Computed values

Calculations on WMoSe4 (space group P-6m2) with GW (G0W0@LDA) (remark: doubtful) yield a calculated energy band gap of 1.09 eV. As measured, Mo0.5W0.5Se2 (monolayer, P63/mmc) has an optical gap of 1.57 eV (monolayer, 300 K, photoluminescence).
With GW (G0W0@PBEsol), we obtain for W2SSe3 (space group P3m1) (+1.5% uniaxial strain along [1-100]) a calculated energy band gap of 1.23 eV.